We ran PET-OMat-S (machine-learned potential) on Ba₂CoAgN₂ (Pmmm, No. 47) and found that its bulk modulus B is 72 GPa.
We ran PBEsol+DMFT on MgMn₂Zn₃S₂Se₄ (Cm, No. 8) (on the lattice of MgZn3Cd2S2Se4) and found that its largest persistent d-electron local moment in the paramagnet is 4.826 μB and its largest unscreened (instantaneous) d-shell local moment is 4.844 μB.
We ran PET-OMat-S (machine-learned potential) on Cr3Ge (Fm-3m) (+1% biaxial strain in the (111) plane) and found that its volume is 13.0 A^3/atom.
When Cu₄FeSi₂S₇ (C2, No. 5) is calculated with DFT-HSE06 (remark: not the ground state), the crystallographic density Dx is 3.865 g/cm3, the average nearest-neighbor distance ⟨dNN⟩ is 2.196 Å, the unit-cell parameter a is 11.62 Å, the cell length b is 5.350 Å, the c is 8.268 Å and the lattice angle β of the conventional cell is 98.96 deg.
When C₆H₄ClBi₃ (P1̄, No. 2) is calculated with rVV10, the volume is 17.1 A^3/atom.
When BiFe₂AlO₆ (P4/mmm, No. 123) is calculated with DFT-PBEsol, the electronic density of states near the Fermi level (within about 0.2 eV) is 0.465 states/eV per atom, the degree of spin polarisation around EF is -41.76 % and the max. atomic spin moment ms is 2.416 μB.
When CaMgTi₄O₁₀ (Amm2, No. 38) (-1% uniaxial strain along [001]) is calculated with r2SCAN+D3(BJ), the hole effective mass (harmonic mean over directions) is 2.513 m_e, the strain energy is 0.451 meV per atom and the σ_uniaxial (tensile > 0) is -1.058 GPa.
When ScAg₂AsS₄ (P2/m, No. 10) is calculated with PBE0, the calculated Eg^dir is 2.129 eV and the median optical transition energy is 4.516 eV.
We ran MACE-MPA-0 (machine-learned potential) on NiAgIr₃ (Cm, No. 8) and found that its bulk modulus B is 234 GPa.
We ran DFT-PBEsol on Ag₃ZrSe₄ (Pc, No. 7) and found that its volume is 25.4 A^3/atom.
We ran DFT-PBEsol on Sr₂Ca₄SeTe₅ (C2/m, No. 12) and found that its hole effective mass (harmonic mean over directions) is 0.324 m_e.
We ran DFT-PBEsol on CoPt₄Ge₃ (I4/mmm, No. 139) and found that its electronic density of states near the Fermi level (within about 0.4 eV) is 0.662 states/eV per atom, its maximum phonon frequency at Γ (simulation cell) is 203.1 cm⁻¹ and its max. atomic spin moment ms is 1.498 μB.
When Ti2Ir3CuSi4 (P-4m2) is calculated with DFT-HSE06, the elastic stiffness coefficient c33 is 357.0 GPa, the elastic stiffness coefficient c44 is 58.47 GPa and the Poisson's ratio from the Hill-averaged bulk and shear moduli is 0.360.
When MnFe4Ni15 (P4/mmm) is calculated with PET-OMat-S (machine-learned potential), the ΔHf is -0.09 eV per atom.
We ran MACE-MPA-0 (machine-learned potential) on Ca₂Sc₃Se₆ (C2/m, No. 12) (on the lattice of Ca2Sc3S6) and found that its isotropic shear modulus μ (Hill approximation) is 46.92 GPa, its aggregate Young's modulus Y (VRH) is 118.5 GPa, its Poisson's ratio from the Hill-averaged bulk and shear moduli is 0.263, its isotropic aggregate VP is 5.518 km/s, its transverse wave speed cT in a polycrystalline solid is 3.128 km/s and its elastic Debye temperature θD is 371.3 K.
When TiO2 (Pbca) is measured, the volume is 10.72 Å³/atom (diffraction). We ran PET-OMAD-S (machine-learned potential) on brookite TiO₂ and found that its volume is 10.6 A^3/atom.
We ran r2SCAN+rVV10 on AuPd₂SnBi (P3m1, No. 156) and found that its volume is 22.7 A^3/atom.
When BeCu₂SiSe₄ (Pmm2, No. 25) is calculated with B1WC (remark: doubtful: it includes the strain energy of another functional's geometry), the total energy with respect to the I4̄2m-ordered phase is 40.08 meV per atom.
We ran DFT-PBEsol on Cr₂NbVO₈ (Pmmm, No. 47) (on the lattice of Ti2NbVO8) and found that its calculated energy band gap is 0.00 eV.
When MnFe₃In₄ (P4/mmm, No. 123) is calculated with PBEsol+DMFT, the largest persistent d-electron local moment in the paramagnet is 3.181 μB and the largest unscreened (instantaneous) d-shell local moment is 3.400 μB.
When Ga₄Al₄Te₃SeS₄ (P3m1, No. 156) (-1.5% uniaxial strain along [11-20]) is calculated with PBEsol0, the calculated Eg^dir is 2.193 eV.
We ran DFT-PBEsol on YAlCO (R-3m) and found that its hole effective mass (harmonic mean over directions) is 0.403 m_e, its isotropic shear modulus μ (Hill approximation) is 108.7 GPa, its aggregate Young's modulus Y (VRH) is 266.6 GPa, its elastic stiffness coefficient c11 is 311.6 GPa and its elastic stiffness coefficient c12 is 76.65 GPa.
We ran AK13 on ZrMo₂O₈ (P3̄m1, No. 164) (+1% uniaxial strain along [1-100]) (remark: doubtful) and found that its hole effective mass (harmonic mean over directions) is 5.075 m_e.
When HgZn3Se4 (P-4m2) is calculated with DFT-HSE06, the calculated energy band gap is 1.47 eV.
When TiBi₂AlO₆ (R3, No. 146) is calculated with DFT-r2SCAN, the lowest zone-center optical phonon frequency (negative if imaginary) is 73.12 cm⁻¹.
We ran DFT-r2SCAN on Tl₂FeSe₂ (Ibam, No. 72) (remark: not the ground state) and found that its electron effective mass m* is 0.97 m_e.
We ran DFT (LDA) on C₁₆H₁₁IO (P1, No. 1) (remark: doubtful: it includes the strain energy of another functional's geometry) and found that its ΔHf is -0.07 eV per atom.
When unstrained CrN (Fm-3m) is measured, the volume is 8.92 Å³/atom (diffraction). When CrN (P6₃/mmc, No. 194) (-2% uniaxial strain along [1-100]) is calculated with DFT-PBEsol, the volume is 7.7 A^3/atom.
When C18H16O4S2 (P21/c) is calculated with r2SCAN+D4, the hole effective mass (harmonic mean over directions) is 4.356 m_e.
We ran DFT (LDA) on Ni₂Cu₇Sn₃ (Imm2, No. 44) (remark: doubtful: it includes the strain energy of another functional's geometry) and found that its ΔHf is 0.01 eV per atom.
When Sc₂S₂Se (R3̄m, No. 166) is calculated with HSE06+D3, the calculated Eg^dir is 3.341 eV, the isotropic shear modulus μ (Hill approximation) is 17.30 GPa, the aggregate Young's modulus Y (VRH) is 43.87 GPa, the elastic stiffness coefficient c11 is 113.9 GPa, the elastic stiffness coefficient c12 is 29.98 GPa and the elastic stiffness coefficient c13 is 8.09 GPa.
We ran RPA@r2SCAN on AlSBr (P3m1, No. 156) and found that its ΔE relative to P21/m is -2.17 meV per atom.